First-principles data

Crystal	Symmetry	Case	measured	Functional	Remark	Calculated band gap [eV]
ScAg4	I4/m	on the lattice of ScCd4	-	GGA-PBEsol	-	0.00
monoclinic ordered Hf0.6Zr0.4S2	C2/m, no. 12	-	-	GLLB-SC	-	1.71
monoclinic ordered GaAs0.6Sb0.4	Cm, no. 8	(001)-plane biaxial strain: -3.6%	GaAs0.6Sb0.4 (alloy, F-43m): band gap = 0.95 eV (298 K, E0 transition; flash-evaporated films and bulk samples, optical measurement)	GGA-PBE	-	0.25
monoclinic Ti4Fe2O	C2/m, no. 12	(001)-plane biaxial strain: +1.5%	-	r²SCAN	doubtful	0.00
TiFeCoNi	P4mm	on the lattice of TiFeCoPt	-	WC	-	0.00
trigonal PbSi5C6	P3m1, no. 156	-	-	GGA-PBE	-	0.27
hexagonal WSeTe	P-6m2, no. 187	(0001)-plane biaxial strain: -0.5%	-	HSE06@PBE	doubtful: the step to a band edge, which was taken from another method's bands, may not hold here	1.20
tetragonal InAlO3	I4/mcm, no. 140	-	-	mBJ	-	2.33
titanium(IV) sulfide	-	isolated sheet, at the lattice parameters of SnS2	-	WC	-	0.59
CdI2-type hafnium(IV) selenide	-	[11-20] axis strained uniaxially by -0.8%	unstrained HfSe2 (P-3m1): band gap = 1.1 eV	HSE06@PBE	-	0.94
ordered InSe0.5S0.5	-	isolated sheet, ε_biax = -1% in plane	-	LAK	-	2.43
PbSnSSe	Pm	-2% biaxial strain in the (001) plane	-	GW (G0W0@PBE)	-	0.52
orthorhombic scandium orthoniobate	Cmmm, no. 65	[010] axis strained uniaxially by +3%	ScNbO4 (P2/c): optical gap = 4.8 eV (from a fit with excitons, not a Tauc plot, at room temperature, by diffuse reflectance, on a powder)	HSE	-	3.51
monoclinic ordered W0.25Mo0.75S2	Cm, no. 8	[010] axis strained uniaxially by +2%	-	LDA	-	0.69
hexagonal ordered Hf0.25Ti0.75	P-6m2, no. 187	-	-	RPBE	-	0.00
wurtzite InP	P63mc	+4.5% uniaxial strain along [0001], other dimensions held	InP (P63mc): band gap = 1.42 eV (nanostructure, 300 K, photoluminescence)	r²SCAN	-	0.65
rhombohedral Ba2BiTaO6	-	[0001] axis strained uniaxially by +1%	Ba2BiTaO6 (R-3): band gap = 3.2 eV (film, 40 nm, optical absorption)	GGA-PBE	-	2.51
cubic ordered Cd0.25Zn0.75Se	P-43m, no. 215	(001)-plane biaxial strain: +1.6%	Cd0.25Zn0.75Se (alloy, F-43m): band gap = 2.46 eV (film, 15 K, photoluminescence)	HSE06@PBE	-	1.90
trigonal ordered In0.5Al0.5Sb	P3m1, no. 156	+1.5% [11-20] uniaxial strain, lateral dimensions fixed	-	HSE06@PBE	-	0.87
cubic NaCu2	Fd-3m, no. 227	-	-	r²SCAN	-	0.00
CoPd	C2/m	+1% biaxial strain in the (100) plane, other dimensions held	unstrained Pd0.5Co0.5 (alloy): band gap = 0 eV (metallic, no gap)	GGA-PBE	-	0.00
MnPtTe2	Pmma	+2% uniaxial strain along [100]	-	vdW-DF-cx	-	0.00
monoclinic ordered In0.25Ga0.75N	Cm, no. 8	(100)-plane biaxial strain: -1%	In0.25Ga0.75N (alloy, wurtzite, P63mc): band gap = 2.71 eV (film, spectroscopic ellipsometry)	GGA-PBE	-	0.87
tetragonal NdMn2Si2	I4/mmm, no. 139	+2.25% [110] uniaxial strain, lateral dimensions fixed	-	PBEsol+U	-	0.00